DFT (PBE) predicts that ordered IrGe0.25Si0.75 (R3) has a volume of 13.9 Å³/atom. GFN1-xTB (tight binding) predicts that ordered Ga0.75Al0.25P0.25As0.75 (Amm2) (-1.6% uniaxial strain along [010]) has a volume of 22.8 Å³/atom. rev-vdW-DF2 gives MoSO6 (Pmn2_1) (at 1 GPa) a volume of 13.1 Å³/atom. When MoSO6 (C2/c) at ambient pressure is measured, the volume is 14.08 Å³/atom (153 K, diffraction). MACE-MPA-0 (machine-learned potential) gives As2FeAlO6 (C2/m) a volume of 11.9 Å³/atom.